DFT results

Q: What does DFT-PBEsol give for Na$_{3}$Cl$_{2}$Br (I4/mmm)?
A: The calculated smallest valence-to-conduction band gap at the same k-point is 4.562 eV.

Task: estimate the DFT-PBEsol result for PbSiC$_{2}$ (P3m1) (remark: doubtful: the gap is so narrow that the bands may be inverted).
Answer: average electron effective mass 0.30 m_e

Q: What does r2SCAN+rVV10 give for a sheet of Hf2ZrS2Se4 (+2.25% uniaxial strain in its plane, at right angles to a shortest lattice vector)?
A: The calculated smallest valence-to-conduction band gap at the same k-point is 1.651 eV.

Q: What does WC give for Ba$_{2}$FeNbO$_{6}$ (P4/mmm) (P4/mmm order with 33% unlike pairs) (remark: not the ground state)?
A: The DOS within ~0.4 eV of E$_{F}$ is 0.213 states/eV per atom, the spin polarization near E$_{F}$ is -38.01 % and the maximum spin magnetic moment on a single atom is 3.374 μ_B.

Q: What does DFT-r2SCAN give for Li$_{2}$ZnSnS$_{4}$ (I-4)?
A: The heat of formation is -1.07 eV atom⁻¹.

Q: What does MACE-MPA-0 (machine-learned potential) give for CdZnTe$_{2}$ (P3m1) (-2% uniaxial strain along [11-20]) (remark: without LO-TO splitting)?
A: The highest optical phonon frequency at Γ is 157 1/cm.

Task: estimate the DFT (LDA) result for PbHf$_{2}$SiO$_{8}$ (P2) (remark: doubtful: it includes the strain energy of another functional's geometry).
Answer: heat of formation -2.87 eV atom⁻¹

Q: What does SevenNet-l3i5 (machine-learned potential) give for AuCoIn (P6$_{3}$/mmc)?
A: The V/N is 16.6 Å3/atom.

Q: What does PBE0 give for LiBiZr$_{2}$Se$_{6}$ (Pmm2) (at 2 GPa)?
A: The calculated smallest valence-to-conduction band gap at the same k-point is 2.329 eV.

Q: What does DFT-PBEsol give for B2 TiRu (Pm-3m)?
A: The elastic stiffness constant C$_{44}$ is 93.74 GPa, the Poisson's ratio ν$_{H}$ in the Hill approximation is 0.287, the longitudinal wave velocity of the polycrystalline aggregate is 6.675 km/s, the transverse elastic wave velocity in the polycrystal is 3.647 km/s and the elastic-constant Debye temperature T$_{D}$ is 500.8 K.

Q: What does SevenNet-l3i5 (machine-learned potential) give for Mg$_{7}$La (P4/mmm)?
A: The Hill shear modulus is 11.11 GPa, the VRH Young's modulus is 30.14 GPa, the elastic stiffness constant C$_{11}$ is 56.25 GPa, the elastic stiffness constant C$_{12}$ is 19.58 GPa, the elastic stiffness constant C$_{13}$ is 32.88 GPa and the elastic stiffness constant C$_{33}$ is 35.25 GPa.

Q: What does CHGNet 0.3.0 (machine-learned potential) give for rock-salt SnSe (Fm-3m)?
A: The longitudinal wave velocity of the polycrystalline aggregate is 2.911 km/s, the transverse elastic wave velocity in the polycrystal is 0.682 km/s and the elastic-constant Debye temperature T$_{D}$ is 76.50 K.
When SnSe (Pnma) is measured, the transverse speed of sound is 1250 m/s, or 1.25 km/s (ultrasonic pulse echo) and the Debye temperature is 189 K (polycrystal, calorimetric, T^3 term of the low-temperature heat capacity). When SnSe (α, Pnma) is measured, the longitudinal speed of sound is 2717 m/s.

Task: estimate the DFT-r2SCAN result for rutile TiO$_{2}$ (P4$_{2}$/mnm) (+3% biaxial strain in the (100) plane).
Answer: calculated VBM–CBM gap 2.18 eV
When unstrained TiO2 (rutile, P42/mnm) is measured, the band gap is 3.0 eV.

Q: What does PET-OMat-S (machine-learned potential) give for InTe (Fm-3m) (at 2 GPa) (remark: without LO-TO splitting)?
A: The highest optical phonon frequency at Γ is 82 1/cm.

Task: estimate the r2SCAN+D3(BJ) result for CdZnO$_{2}$ (P-4m2) (-2.4% biaxial strain in the (001) plane).
Answer: calculated smallest valence-to-conduction band gap at the same k-point 0.306 eV

Task: estimate the revTPSS result for Ru$_{2}$CoNiAl$_{4}$ (R-3m).
Answer: heat of formation -0.68 eV atom⁻¹